formula & symmetry & case & theory & remark & result & lab value \\
\hline
Pt$_{4}$MgGa$_{5}$ & Cm & uniaxial ε_[001] = +2%, ε$_{⊥}$ = 0 & CHGNet 0.3.0 (machine-learned potential) & - & elastic strain energy 2.737 meV/atom; applied uniaxial stress (σ > 0 for tension) 2.449 GPa & - \\
Rh$_{2}$Al$_{3}$In$_{3}$ & Pmc2$_{1}$ & - & DFT (PBEsol) & - & near-Fermi-level density of states (DOS, window half-width ≈ 0.4 eV) 0.364 states/eV per atom & - \\
AgCd$_{2}$AlSe$_{4}$ & I-42m & - & DFT (PBEsol) & doubtful & static relative permittivity 11 & - \\
arsenic monoselenide & Cmc2$_{1}$ & pressure: 4.5 GPa & DFT-LDA & - & volume 20 Å³ per atom & AsSe (P21/c) at ambient pressure: volume 26.68 Å³/atom (diffraction) \\
C$_{12}$H$_{10}$CuN$_{12}$ & P-1 & (001) plane strained biaxially by -1.5% & r²SCAN+D3(BJ) & - & longest H bond length in the first coordination shell 1.083 Å; out-of-plane strain normal to (001) 0.877 % & - \\
KSbF6 & Fm-3m & - & DFT-LDA & doubtful & hole effective mass m$_{h}$* harmonically averaged over directions 8.973 mₑ & - \\
HfIrCu & Cmcm & - & DFT (PBEsol) & - & min. optical phonon freq. at Γ (imag. as negative) 85.21 cm-1 & - \\
Ni$_{5}$AgIn$_{9}$ & P31m & (0001) plane strained biaxially by -1% & r2SCAN meta-GGA & - & near-Fermi-level density of states (DOS, window half-width ≈ 0.4 eV) 0.279 states/eV per atom; average in-plane stress (tensile positive) -2.140 GPa & - \\
SrCr$_{4}$Se$_{8}$ & R-3m & alternating spin-up and spin-down (10-10) planes & r2SCAN meta-GGA & - & volumetric mass density 4.724 g/cc; mean distance to the closest neighbouring atom 2.553 Å & - \\
SrLa2SnO6 & R3 & +2% biaxial strain in the (0001) plane, other dimensions held & r2SCAN meta-GGA & - & CBM effective mass 0.54 mₑ & - \\
CoTeBr & P2$_{1}$/m & - & B3LYP & - & calculated E$_{g}$ 1.8 eV & - \\
wurtz-stannite Cu$_{2}$CdSiS$_{4}$ & - & - & HSE06 hybrid DFT & - & lowest photon energy hν with α ≥ 10 μm⁻¹ 3.990 eV; optical reflectivity at a wavelength of 589 nm 18.22 %; refractive index at 589 nm 2.490; extinction coefficient at 589 nm 0.000; refractive index at 193 nm 2.576; extinction coefficient at 193 nm 1.433 & - \\
Y3C2 & R-3m & +0.8% biaxial strain in the (11-20) plane & DFT (PBEsol) & - & volume 21 Å³ per atom & - \\
Os$_{2}$Fe$_{4}$GaSn & Amm2 & - & DFT (PBEsol) & - & a 4.276 Å; unit-cell parameter b 5.348 Å; unit-cell parameter c 9.330 Å; volumetric mass density 12.33 g/cc; mean distance to the closest neighbouring atom 2.533 Å; shortest Os–X distance (X in the first shell) 2.566 Å & - \\
HfTiSSe$_{3}$ & Pm & sheared by +4.5% between the [010] and [100] axes & HSE06+D3(BJ) & - & calculated E$_{g}$ 0.5 eV & - \\
Nb$_{2}$Ni$_{2}$In & P4/mbm & - & MACE-MPA-0 (machine-learned potential) & without LO-TO splitting & maximum zone-center phonon frequency (no LO-TO splitting) 266 cm-1 & - \\